Simulation summary

LaFeGa5 (P4/mmm) by HSE (remark: not the ground state; doubtful) => V/N 19 Å³ per atom
Sr2PdCu (R3m), -1% biaxial strain in the (11-20) plane by CHGNet 0.3.0 (machine-learned potential) (remark: without LO-TO splitting) => highest-frequency Γ mode without LO–TO splitting 146 1/cm
Ti2MoPd (P4/mmm) by r²SCAN => V/N 16 Å³ per atom
CoNb$_{2}$ (I4/mcm), +3% (110) biaxial strain, out-of-plane dimension fixed by GGA-PBEsol => electronic density of states near the Fermi level (within about 0.2 eV) 0.984 states/eV per atom, strain energy 36.94 meV per atom, average in-plane normal stress (+ tensile, − compressive) 12.16 GPa
Bi$_{3}$Ba$_{2}$ (Immm) by GGA-PBEsol => lattice constant a 4.767 Å, cell length b 7.815 Å, c-axis length 10.08 Å, calculated density 7.975 g/cm^3, average nearest-neighbour interatomic distance 3.396 Å; vs lab value: a = 4.819, b = 7.989, c = 9.982 Å (293 K, diffraction, on the paper's own axes)
Zn2SSe (P3m1), +2.25% uniaxial strain along [0001] by PBE0 => theoretical smallest direct gap 3.171 eV
Mo$_{3}$Ti (Fm$\bar{3}$m) by PET-OMAD-S (machine-learned potential) => V/N 15 Å³ per atom
Al$_{2}$In$_{3}$Hf$_{3}$ (P$\bar{6}$2m) by r²SCAN+SOC => electronic density of states near the Fermi level (within about 0.2 eV) 0.419 states/eV per atom
AlGeO$_{3}$ (P$\bar{3}$1m), P = 5 GPa by r²SCAN (remark: doubtful: two programs disagree under PBEsol) => distance from germanium to the closest atom in its first coordination shell 1.776 Å, first-shell Ge bond distance (max.) 1.776 Å
Ga$_{2}$Al$_{3}$InN$_{6}$ (Cm), ε$_{biax}$ = -3% in the (001) plane by HSEsol => theoretical bandgap 3.8 eV
LaBa$_{2}$SbO$_{6}$ (Fm$\bar{3}$m) by r²SCAN => static relative permittivity 37; vs lab value: LaBa2SbO6 (R-3): static permittivity 15.8 (polycrystal, resonant modes of a filled microwave cavity)
antiperovskite PbSr$_{3}$O (Pm$\bar{3}$m) by optB88-vdW => theoretical bandgap 0.0 eV
Ga$_{5}$AlCo$_{4}$Ir$_{2}$ (I4/mmm) by PBEsol+DMFT => largest screened d-shell local moment in the paramagnetic phase 0.256 μ_B, largest instantaneous d-electron local moment 1.363 μ_B, mass enhancement m*/m 1.512
tetragonal perovskite TiPbO$_{3}$, ε$_{biax}$ = +1% in the (110) plane by GW (G0W0@HSE06) => theoretical bandgap 3.9 eV
InGa3As4 (Pm) by r²SCAN+SOC => theoretical smallest direct gap 0.336 eV; vs lab value: In0.25Ga0.75As (alloy, F-43m): band gap 1.18 eV (film, strained on GaAs, optical measurement)
TaTiNbAu (P4mm) by r²SCAN+SOC => theoretical bandgap 0.0 eV
SnAu$_{2}$Sr (R$\bar{3}$m) by GGA-PBEsol => electronic density of states near the Fermi level (within about 0.2 eV) 0.403 states/eV per atom, average Fermi velocity 8.121 10⁵ m/s, Voigt–Reuss–Hill shear modulus 20.46 GPa, polycrystalline Young's modulus (Hill) 54.19 GPa, elastic modulus C$_{11}$ 103.2 GPa, elastic modulus C$_{12}$ 50.95 GPa
AuLiBa$_{2}$As$_{2}$ (P$\bar{6}$m2), ε$_{biax}$ = +2% in the (10$\bar{1}$0) plane by r²SCAN => V/N 28 Å³ per atom
Ag₂CdVTe₄ (I-42m) by revTPSS (remark: doubtful: it includes the strain energy of another functional's geometry) => formation energy from the elements 0.0 eV atom⁻¹
HfSc$_{2}$Te$_{4}$ (Cmmm) by r²SCAN-L => formation energy from the elements -1.2 eV atom⁻¹
Au$_{2}$V$_{3}$ (I4/mmm) by RPA@r²SCAN => formation energy from the elements -0.1 eV atom⁻¹
Cs₂Nb₂TeSSe₄ (P1) by r²SCAN => formation energy from the elements -1.1 eV atom⁻¹
NbLuO$_{4}$ (Cmcm) by r²SCAN => V/N 16 Å³ per atom
Ir$_{2}$Si (P$\bar{6}$2m) by r²SCAN => electronic density of states near the Fermi level (within about 0.2 eV) 0.833 states/eV per atom
NbTiSr$_{2}$O$_{6}$ (I4/m) by MACE-MPA-0 (machine-learned potential) => lowest ω$_{opt}$(Γ) (< 0 if imaginary) -28.34 1/cm
CN (Pnnm), ε$_{biax}$ = +0.5% in the (010) plane by r²SCAN => lowest ω$_{opt}$(Γ) (< 0 if imaginary) 286.8 1/cm, average κ$_{L}$ at 300 K 456.6 W/mK, orientation-averaged phonon thermal conductivity at 300 K for isotopically pure material 466.4 W/mK
ZnGeO3 (Amm2), +2.4% uniaxial strain along [010] by r²SCANh => theoretical smallest direct gap 3.000 eV
wurtzite AlSb, ε$_{biax}$ = -0.75% in the (0001) plane by PET-MAD-S 1.6 (machine-learned potential) => average κ$_{L}$ at 300 K 45.18 W/mK, in-plane (⊥ c) lattice thermal conductivity at 300 K 44.35 W/mK, κ$_{L}$,c(300 K) 46.83 W/mK, orientation-averaged phonon thermal conductivity at 300 K for isotopically pure material 46.59 W/mK; vs lab value: unstrained AlSb (cubic, F-43m): thermal conductivity 0.57 W/(cm K), or 57 W/(m K) (300 K); unstrained AlSb (sphalerite, F-43m): thermal conductivity 60 W/(m K) (300 K); unstrained AlSb (zincblende, F-43m): thermal conductivity 0.56 W/(cm K) (polycrystal, 300 K, large grain)
CrTi$_{5}$Se$_{6}$ (P$\bar{3}$1m) by PBEsol+DMFT => largest screened d-shell local moment in the paramagnetic phase 3.696 μ_B, largest instantaneous d-electron local moment 3.913 μ_B
Mg2STe (P3m1), at 4 GPa by LDA (VWN) => theoretical bandgap 1.5 eV
CdBeGeSO$_{3}$ (P1) by r²SCAN => static relative permittivity 10
Sr2Ir3Au (R-3m) by HSE => electronic density of states near the Fermi level (within about 0.2 eV) 0.657 states/eV per atom